Simulation summary

Q: What does PET-OMat-S (machine-learned potential) give for InScY₂N₄ in R3m, rhombohedral (-4.5% biaxial strain parallel to (0001))?
A: The volume is 13 Å³ per atom.

Q: What does r2SCAN+D3(BJ)-ATM give for VLaSe₄ in P2/m, monoclinic (remark: doubtful: it includes the strain energy of another functional's geometry)?
A: The formation energy is -1.2 eV per atom.

Q: What does r²SCAN give for IrTiHf₂Si₄ in Pm, monoclinic (-2.25% [010] uniaxial strain)?
A: The lattice constant a is 5.030 Å, the lattice constant b is 3.697 Å, the lattice constant c is 6.692 Å, the density is 9.470 g/cm³, the mean distance to the nearest neighbour is 2.489 Å and the shortest distance from Ti to its first shell of neighbours is 2.592 Å.

Q: What does LAK give for SnSc₂MgO₆ in Imm2, orthorhombic?
A: The hole mass (harmonic mean over directions) is 1.334 m_e.

Task: estimate the PBEsol result for Ni₄PtRuSi₆ in I4̄2m, tetragonal.
Answer: density of states within about 0.4 eV of the Fermi level 0.488 states/eV per atom

Q: What does PBE give for TiGeN₂O in Cc, monoclinic?
A: The hole mass (harmonic mean over directions) is 1.987 m_e.

Task: estimate the PBEsol result for Sc₅YN₆ in P3̄m1, trigonal (-2.4% biaxial strain parallel to (0001)).
Answer: lattice constant a 3.132 Å, lattice constant c 15.90 Å, density 4.888 g/cm³, mean distance to the nearest neighbour 2.234 Å, shortest distance from N to its first shell of neighbours 2.224 Å and longest distance from N to its first shell of neighbours 2.331 Å

Task: estimate the PBEsol result for a 2D slab of InSbTe₃ (in-plane strain: +1.5%, biaxial).
Answer: energy relative to the unstrained cell 2.989 meV/atom and mean in-plane stress, positive in tension 1.100 N/m

Q: What does PET-MAD-S 1.6+D3(BJ) (machine-learned potential) give for Zn₂PBr in R3m, rhombohedral (remark: without LO-TO splitting)?
A: The highest zone-center phonon frequency is 373 cm⁻¹.

Q: What does PW91 give for In₃AlAs₃Bi in Amm2, orthorhombic?
A: The volume is 31 Å³ per atom.

Q: What does WC give for greenockite (CdS)?
A: The volume is 25 Å³ per atom.
In the lab, it shows a volume of 25.12 Å³/atom (diffraction).

Task: estimate the r²SCAN result for luzonite AlGa3As4 in P-43m.
Answer: theoretical smallest direct gap 1.300 eV
Measurements on Ga0.75Al0.25As (alloy, F-43m) find a band gap of 1.81 eV (film, 300 K, direct, reflectivity).